How well do first-principles methods describe AgAl2OCl5 (Pbca)?

Volume. Calculations give 25.29 Å³/atom with DFT-r2SCAN. Measurements give 24.83 Å³/atom (diffraction).